Computed values

Crystal & Space group & Theory & Remark & Result & experiment \\
\hline
C$_{14}$H$_{11}$ClN$_2$OS & P-1, no. 2 & r2SCAN+rVV10 & - & absolute value of the nuclear quadrupole coupling constant of sulfur 34.4 MHz; highest pure quadrupole resonance frequency of sulfur 18.9 MHz; zz component of the Cl electric-field-gradient tensor in its principal axis system 35.3 ×10²¹ V/m²; EFG asymmetry parameter η at the Cl site 0.10; absolute value of the nuclear quadrupole coupling constant of chlorine 69.8 MHz; highest pure quadrupole resonance frequency of chlorine 35.0 MHz & - \\
TiSnS$_2$ & R-3m, no. 166 & r2SCAN & - & bulk elastic modulus 64 GPa & - \\
CuCo5S8 & F-43m & r2SCAN & - & zz component of the Cu electric-field-gradient tensor in its principal axis system 0.00 ×10²¹ V/m² & - \\
K$_6$OBr$_4$ & R-3c, no. 167 & HSE06 & - & theoretical band gap 3.04 eV & - \\
K$_2$PuO$_4$ & I4/mmm, no. 139 & r2SCAN & - & magnetic moment per atom 0.00 Bohr magnetons per atom & - \\
C10H12S4 & P-1 & r2SCAN+rVV10 & - & mean atomic volume 10.4 A^3/atom & volume 11.13 Å³/atom (120 K, diffraction) \\
BaRhPdSn$_2$ & I-4m2, no. 119 & r2SCAN & - & real dielectric function ε$_1$(633 nm) -0.56; ε″(633 nm) 8.0 & - \\
Sr$_2$SnBi$_4$ & I4/mmm, no. 139 & r2SCAN+rVV10 & - & interband part of Im ε(ω) at a photon energy of 3 eV 3.7; interband part of Im ε(ω) at a photon energy of 5 eV 5.2 & - \\
YSb$_3$Te$_6$ & P2$_1$/m, no. 11 & r2SCAN+rVV10 & - & Bader volume averaged over Y sites 16.7 Å^3; Bader volume averaged over Sb sites 26.6 Å^3; Bader volume averaged over Te sites 39.4 Å^3 & - \\
C7H5ClN4O & P21/c & r2SCAN+rVV10 & - & hull distance 482 meV per atom; atomization energy per atom 4.86 eV per atom; density 1.67 g/cm3 & - \\
Ba$_2$ZnIn & P4/mmm, no. 123 & r2SCAN & - & mean atoms-in-molecules (AIM) charge on Ba 1.09 e; mean atoms-in-molecules (AIM) charge on Zn -0.92 e; mean atoms-in-molecules (AIM) charge on In -1.27 e & - \\
Sm$_3$Tl$_5$ & Cmcm, no. 63 & r2SCAN & metallic, and in good metals electrons carry most of the heat & K/G 2.38; longitudinal speed of sound 2.90 km/s; transverse sound velocity 1.51 km/s; Debye sound velocity v$_D$ 1.69 km/s; Debye temperature θ$_D$ 166 K; κ$_{ph}$,min 0.36 W/(m·K) & - \\